1. rhombohedral lutetium indium selenide (LuInSe2) (space group R-3m): r2SCAN+rVV10 ρ 6.91 g/cm3, energy of cohesion 4.59 eV per atom
2. tetragonal thorium beryllium germanide (ThBe2Ge2) (space group I4/mmm): DFT (PBEsol) wavenumber of the lowest optical phonon at the Γ point 55 cm⁻¹, maximum phonon frequency ω_max at the Gamma point (no NAC) 415 cm⁻¹
3. trigonal gallium aluminum sulfide (GaAlS2) (space group P3m1): rev-vdW-DF2 formation energy per atom -0.82 eV per atom
4. tetragonal calcium thallium fluoride (Ca5Tl4F2) (space group I4/mmm): r2SCAN+rVV10 ρ 6.59 g/cm3, energy relative to competing phases 24 meV atom⁻¹, energy of cohesion 3.56 eV per atom, D(E_F) 0.33 per eV per atom
5. Mo3Al8 (space group C2/m): DFT (r2SCAN) magnetic moment per atom 0.00 μB per atom
6. monoclinic intermetallic Na2Au8InAl7 (space group C2): DFT (r2SCAN) formation energy per atom -0.43 eV per atom
7. rhombohedral diarsenic tritelluride: hybrid DFT (HSE06) calculated electronic band gap 0.41 eV; vs measured: As2Te3 (C2/m): band gap 0.43 eV
8. trigonal platinum gold telluride (PtAu2Te6) (space group P-31m): r2SCAN+rVV10, from the Fermi surface direction-averaged plasma frequency 5.65 eV
9. monoclinic ScTeI (space group P2_1/m): r2SCAN+D4 ρ 4.89 g/cm3, energy relative to competing phases 23 meV atom⁻¹
10. tetragonal barium magnesium silver silicide (BaMg2Ag4Si2) (space group P4/mmm): DFT (PBEsol) intrinsic (phonon-limited) resistivity along the easy transport direction at room temperature 14.79 μΩ cm, ρ_max/ρ_min over crystal directions 1.15, phonon-limited electrical resistivity at 77 K from the Ziman formula 2.64 μΩ cm, temperature coefficient of resistivity (TCR) due to electron-phonon scattering at room temperature 0.363 % per K, Drude relaxation time at room temperature 13.3 fs, ħω_p (PBEsol) 4.87 eV
11. cubic intermetallic CuCd (space group Pm-3m): DFT (r2SCAN) formation energy per atom 0.05 eV per atom
12. orthorhombic intermetallic K2BaHgBi2 (space group Pmc2_1): r2SCAN+rVV10 ρ 6.26 g/cm3, energy relative to competing phases -4 meV atom⁻¹, energy of cohesion 2.33 eV per atom, D(E_F) 0.01 per eV per atom
13. orthorhombic niobium selenide (NbSe4) (space group Pccm): DFT (r2SCAN) transparency bandwidth above the lowest plasmon energy 1.05 eV, width of the photon-energy interval showing hyperbolic behaviour 0.81 eV, chroma C* 8, L* 57, a* value -7, b* value 3
14. tetragonal gallium(I) tetrachloroaluminate (space group I-42m): r2SCAN+D4 average volume per atom 28.2 Å³/atom
15. YHSe (space group P63/mmc), temperature: 300, carriers: holes, doping: 19: DFT (r2SCAN) μ_h (AMSET, 300 K, second-best axis) 182 cm²/Vs, relative contribution of polar optical phonons to hole scattering in the pure crystal at room temperature 100 %, 1/τ_POP (holes, pure crystal, 300 K) 47.8 per ps, μ_p from AMSET at room temperature and 10¹⁹ holes/cm³ 141 cm²/Vs, AMSET electrical conductivity at room temperature for a hole concentration of 10¹⁹ cm⁻³ 226 S/cm, figure of merit zT at room temperature and optimal hole doping, using an assumed value of κ_l 0.20
16. BaPbSnO3 (space group P21/m): DFT (r2SCAN) effective mass of electrons 0.41 m_e
17. cubic Mg3NbON3 (space group Pm-3m), temperature: 600, bands: hse06, doping: 21: Boltzmann transport with scattering in proportion to the density of states (r2SCAN's bands fitted to HSE06's, with spin-orbit coupling) S (n-type, 10²¹ cm⁻³, 600 K, 1/τ ∝ DOS) -51 uV/K, Seebeck coefficient at 600 K and a hole concentration of 10²¹ cm⁻³ with a scattering rate proportional to the density of states -3 uV/K
18. tetragonal GdY(PO4)2 (space group I-4m2): r2SCAN, at 300 K with vibrations r2SCAN volume at room temperature including vibrational effects 12.29 Å³/atom
19. orthorhombic HfSbTe (space group Immm): r2SCAN+D4 formation energy per atom -0.75 eV per atom
20. rhombohedral sodium thallium fluoride (NaTl3F4) (space group R-3m): DFT (PBE) calculated electronic band gap 2.37 eV
21. monoclinic scandium tantalum nitride (Sc3Ta2N6) (space group C2/m): DFT (PBEsol) ρ 7.68 g/cm3, D(E_F) 0.19 per eV per atom
22. hexagonal Li3Sb (space group P63/mmc): a calculation of effective masses (r2SCAN on HSE06's structure, without spin-orbit coupling) m_h* along the lightest direction 0.59 m_e, highest hole effective mass in any crystal direction 1.79 m_e, VB1–VB2 splitting at the VBM 0.00 eV, closest approach in energy of the next band to the lowest conduction band in the vicinity of the CBM 3.62 eV, minimum energy spacing between the highest and second-highest valence bands near the band edge 0.00 eV
23. Cs3(PF6)2I (space group R-3c): r2SCAN+rVV10 average volume per atom 20.7 Å³/atom
24. orthorhombic intermetallic CaMgCd (space group Imma): DFT (PBEsol) ρ 3.85 g/cm3, D(E_F) 0.65 per eV per atom